Simulation summary

RuAl₃ (space group P4₂/mnm, #136), Si-for-Al substitution (9-fold site), sublattice concentration 1/24 | DFT (PBEsol) | substitution energy E_sub 0.20 eV
Au₄In₅Sn₃ (space group Cm, #8), Ga-for-In substitution (site 3 of 5), sublattice concentration 1/15 | r2SCAN+SOC (remark: doubtful: it includes the strain energy of another functional's geometry) | substitution energy E_sub 0.23 eV
CaZrTi₂O₇ (space group C2, #5), N-for-O substitution (site 3 of 4), sublattice concentration 1/21 | DFT (PBEsol) | substitution energy E_sub 5.52 eV
NiSeO4 (space group Cmcm), Nb substituting for Se, 1 in 6 | SCAN+rVV10 | calculated maximum gap around the Fermi energy 1.474 eV | calculated E_gap (HOMO-LUMO) 0.000 eV
SrPb₂Te₃ (space group C2/m, #12) | DFT (r2SCAN) (remark: doubtful) | CBM effective mass 0.17 m₀
Pd₃In₂As (space group Cmc2₁, #36) | DFT (r2SCAN) (remark: doubtful: it includes the strain energy of another functional's geometry) | E_form -0.49 eV/atom
CsRbHgSn (space group Amm2, #38), neutral vacancy on the Hg sublattice, simulation box of 32 atoms | DFT (PBEsol) (remark: doubtful) | total spin moment per cell 0.280 μ_B | maximum site-projected spin moment 0.038 μ_B
Pt₂Ni₃Sn₄(112̄0) (space group P3m1, #156), 4.2 Å thick film | DFT (PBEsol) | electron work function 4.51 eV
TiFeCuAl(110) (space group F4̄3m, #216), 12.4 Å thick film | EAM (force field) | γ_surf 1.45 J/m2
CaPdNi3B (space group P6/mmm), Al substituting for B, 1 in 6 | r2SCAN+rVV10+SOC | density of states within about 0.4 eV of the Fermi energy 0.552 states/eV per atom
Mg2Si (space group Fm-3m), Pd substituting for Mg, 1 in 32 | hybrid DFT (HSE06) | calculated maximum gap around the Fermi energy 0.509 eV | calculated E_gap (HOMO-LUMO) 0.000 eV [expt.: undoped Mg2Si (Fm-3m): band gap = 0.77 eV (extrapolated to 0 K)]
Fe₂Mo(101̄0) (space group P6₃/mmc, #194), 4.0 Å thick film | PBEsol+SOC | density of states within about 0.2 eV of the Fermi energy 1.371 states/eV per atom | maximum site-projected spin moment 2.469 μ_B | largest magnitude of the atomic orbital moment μL 0.090 μ_B
Nb2WReSe8 (space group Pmm2), Te substituting for Se (site 3 of 4), 1 in 16 | DFT (PBEsol) (remark: doubtful: it includes the strain energy of another functional's geometry) | substitution energy E_sub 0.55 eV
Nb₄CoIr₃ (space group Pm, #6) | MACE-MPA-0 (machine-learned potential) | cell volume per atom 15.8 Å3/atom
MoGe₅N₈ (space group Pmna, #53), distant pair | HISS | calculated E_gap (HOMO-LUMO) 1.558 eV | total spin moment per cell 4 μ_B | maximum site-projected spin moment 1.301 μ_B
ordered Cd₀.₂Hg₀.₈S₀.₂Se₀.₈(100) (space group Imm2, #44), 8.6 Å thick film | mBEEF (remark: doubtful: it includes the strain energy of another functional's geometry) | γ_surf 0.15 J/m2